Calculations on MgInAlO4 (space group Imma, No. 74) (-0.75% biaxial strain parallel to (001)) with r²SCAN yield a mean atomic volume of 11.0 Å^3/atom.
Calculations on D023 HfAl3 with PET-OMat-S (machine-learned potential) yield a mean atomic volume of 17.2 Å^3/atom.
With MACE-MPA-0 (machine-learned potential), we obtain for Na9Ga4 (space group Cmcm, No. 63) (pressure: 2 GPa) a mean atomic volume of 24.0 Å^3/atom.
Calculations on In5Sb4Bi (space group R3m, No. 160) (+2.4% biaxial strain parallel to (0001)) with PET-OMat-S+D3(BJ) (machine-learned potential) yield a mean atomic volume of 36.9 Å^3/atom.
Calculations on TaNbO4 (space group P2_1/c, No. 14) (-1.5% biaxial strain parallel to (010)) with MACE-MPA-0 (machine-learned potential) yield a mean atomic volume of 12.0 Å^3/atom.
Calculations on spinel CdCr2Se4 (space group Fd-3m, No. 227) with GGA-PBEsol yield a mean atomic volume of 21.7 Å^3/atom. Experiment gives it a volume of 22.12 Å³/atom (diffraction).
Calculations on Ti2NbCo8Cu (space group Pmm2) (-2% biaxial strain in the (001) plane) with MACE-MPA-0 (machine-learned potential) yield a mean atomic volume of 12.2 Å^3/atom.
With WC, we obtain for Fe3Co2Ni (space group P4/mmm, No. 123) a mean atomic volume of 11.1 Å^3/atom.
Calculations on TaVC2 (space group P4/mmm, No. 123) with SCAN yield a mean atomic volume of 10.1 Å^3/atom.
With rev-vdW-DF2, we obtain for matlockite-type SrFBr (space group P4/nmm) a mean atomic volume of 21.9 Å^3/atom.
With PET-MAD-S 1.6 (machine-learned potential), we obtain for TaNb3C4 (space group C2/m, No. 12) (pressure: 3 GPa) a mean atomic volume of 11.2 Å^3/atom.
Calculations on CoNiSi2 (space group P4/mmm) with GGA-PBE yield a mean atomic volume of 11.0 Å^3/atom.
Calculations on MgCd2HgSe4 (space group Pmm2) (+3% uniaxial strain along [010]) with GGA-PBE yield a mean atomic volume of 29.5 Å^3/atom.
With GGA-PBE, we obtain for CdHgS2 (space group R3m, No. 160) (+1.2% biaxial strain parallel to (0001)) a mean atomic volume of 26.9 Å^3/atom.
With GGA-PBEsol, we obtain for BaGeO2S (space group P4/mmm, No. 123) a mean atomic volume of 15.6 Å^3/atom.
Calculations on tetragonal BaO2 (space group I4/mmm) with GGA-PBE yield a mean atomic volume of 16.9 Å^3/atom. As measured, it has a volume of 16.52 Å³/atom (diffraction).
With MACE-MPA-0 (machine-learned potential), we obtain for Rb2Pd3Te4 (space group Fddd, No. 70) a mean atomic volume of 32.0 Å^3/atom.
Calculations on Na4SiO4 (space group P-1, No. 2) (-3% uniaxial strain parallel to [010]) with GGA-PBE yield a mean atomic volume of 13.1 Å^3/atom. In the lab, unstrained Na4SiO4 (P-1) shows a volume of 12.71 Å³/atom (diffraction).
Calculations on K2TeBrF6 (space group Fm-3m) (at 2 GPa) with r²SCAN yield a mean atomic volume of 21.5 Å^3/atom.
Calculations on C2GeSi5 (space group Cm, No. 8) with GFN1-xTB (tight binding) yield a mean atomic volume of 16.1 Å^3/atom.
With PET-OMat-S (machine-learned potential), we obtain for Cu2GaInSe4 (space group I-4, No. 82) a mean atomic volume of 24.0 Å^3/atom.
Calculations on hcp Cu (+2% biaxial strain parallel to (0001)) with PET-OMAD-S (machine-learned potential) yield a mean atomic volume of 11.6 Å^3/atom. As measured, unstrained Cu (Fm-3m) has a volume of 11.81 Å³/atom (diffraction).
With MACE-MPA-0 (machine-learned potential), we obtain for GaTaO4 (space group I4_1/amd, No. 141) a mean atomic volume of 11.3 Å^3/atom.
Calculations on wurtzite InP (space group P63mc) (-1% uniaxial strain along [0001]) with r²SCAN+D4 yield a mean atomic volume of 25.4 Å^3/atom. Experimentally, unstrained InP (F-43m) has a volume of 25.41 Å³/atom (diffraction).
Calculations on As5SbSe2Te7 (space group P3m1) with r²SCAN+rVV10 yield a mean atomic volume of 27.6 Å^3/atom.
Calculations on Li4NH (space group I4_1/a, No. 88) (-2% biaxial strain parallel to (100)) with MACE-MPA-0 (machine-learned potential) yield a mean atomic volume of 9.6 Å^3/atom. Experimentally, unstrained Li4NH (I41/a) has a volume of 9.79 Å³/atom (293 K, diffraction).
Calculations on ZrTi4N5 (space group R-3m, No. 166) with GGA-PBEsol yield a mean atomic volume of 9.8 Å^3/atom.
Calculations on HfWO4 (space group P4/mmm) with PET-OMat-S (machine-learned potential) yield a mean atomic volume of 10.8 Å^3/atom.
Calculations on Pt4Pd (space group R-3m) (-0.8% biaxial strain in the (0001) plane) with GGA-PBE yield a mean atomic volume of 15.4 Å^3/atom.
With PBE+U, we obtain for CsKMnF6 (space group Cmcm, No. 63) a mean atomic volume of 17.8 Å^3/atom.
Calculations on Ge (space group Ia-3) (-3% biaxial strain in the (111) plane) with Tersoff (force field) yield a mean atomic volume of 20.2 Å^3/atom. Experimentally, unstrained Ge (Fd-3m) has a volume of 22.63 Å³/atom (diffraction).
With GGA-PBE, we obtain for BaCaMn2O6 (space group P4/mmm) (remark: not the ground state) a mean atomic volume of 11.6 Å^3/atom.